Simulation summary

NiZnO2 (Cm, no. 8) | PBE (remark: doubtful: it includes the strain energy of another functional's geometry) | E_f: -0.97 eV atom⁻¹
fcc silver | PBEsol | mean Fermi speed: 14.14 10⁵ m/s | isotropic shear modulus μ (Hill approximation): 35.66 GPa | VRH Young's modulus: 97.29 GPa | C11: 144.6 GPa | C12: 106.7 GPa | C44: 54.35 GPa [measured: shear modulus 27 GPa, Young's modulus 76 GPa (fcc, annealed), C11 122.2 GPa (fcc, single crystal, 298 K), C12 93 GPa (cubic, single crystal, 298 K, adiabatic), C44 46.1 GPa (fcc, 298 K)]
WMo (Cmmm, no. 65), uniaxially strained by +1.6% along [001] | PET-OMat-S (machine-learned potential) | total energy per atom referenced to zero strain: 3.951 meV atom⁻¹ | axial stress under uniaxial loading (tensile positive): 4.984 GPa
wurtzite indium arsenide | GFN1-xTB (tight binding) | volume: 28.1 Å3/atom [measured: InAs (F-43m): volume 27.79 Å³/atom (diffraction)]
Nb4As2O (P-6m2, no. 187), lattice fixed to that of Nb4P2O | WC | density of states within about 0.2 eV of the Fermi energy: 0.408 states/eV per atom
Cu2ZrP2 (P-3m1, no. 164), -0.8% equibiaxial strain in (0001) | MACE-MPA-0 (machine-learned potential) | volume: 15.4 Å3/atom
B2 IrAl (Pm-3m) | rev-vdW-DF2 | calculated band-gap energy: 0.00 eV
Hg2AsF (R3m, no. 160), external pressure of 1 GPa | PBE | lattice parameter a: 4.452 Å | lattice parameter c: 18.02 Å | calculated density: 7.976 g/cm^3 | mean nearest-neighbour distance: 2.533 Å | shortest As–neighbor distance in the first coordination shell: 2.565 Å | longest center-to-vertex distance in the As coordination polyhedron: 2.585 Å
MoN (F-43m) | PBEsol | calculated density: 7.514 g/cm^3 | mean nearest-neighbour distance: 1.991 Å | lattice parameter a: 4.598 Å | shortest Mo nearest-neighbor distance: 1.991 Å [measured: MoN (phase not stated): density 9180 kg/m³]
LuZrTaV (Pmm2, no. 25) | RPBE | density of states within about 0.2 eV of the Fermi energy: 1.012 states/eV per atom | mean Fermi speed: 3.127 10⁵ m/s
MoFe2Al (Fm-3m, no. 225) | PBE (remark: not the ground state) | volume: 12.5 Å3/atom
KFeF3 (Pm-3m) | PBEsol (remark: not the ground state) | calculated density: 3.702 g/cm^3 | mean nearest-neighbour distance: 2.212 Å | lattice parameter a: 4.085 Å | mean bond length between the Fe site and its 6 nearest neighbours: 2.042 Å [measured: a = 4.122 Å (cubic perovskite)]
CuBiS3 (R3c), at 6 GPa | PET-OMAD-S (machine-learned potential) | volume: 17.4 Å3/atom
Al2CS (P3m1, no. 156), -2.4% equibiaxial strain in (11-20) | PBEsol+D3 | total energy per atom referenced to zero strain: 12.68 meV atom⁻¹ | average in-plane normal stress (+ tensile, − compressive): -5.692 GPa
PtNiTe2 (P-3m1) | PET-OMat-S (machine-learned potential) | isotropic shear modulus μ (Hill approximation): 25.66 GPa | VRH Young's modulus: 71.09 GPa | C11: 142.2 GPa | C12: 89.11 GPa | C13: 74.90 GPa | C33: 165.0 GPa
K2HF (P4/mmm, no. 123), +2% equibiaxial strain in (110) | PBEsol (remark: without LO-TO splitting) | highest phonon wavenumber at q = 0 (without LO–TO splitting): 619 cm-1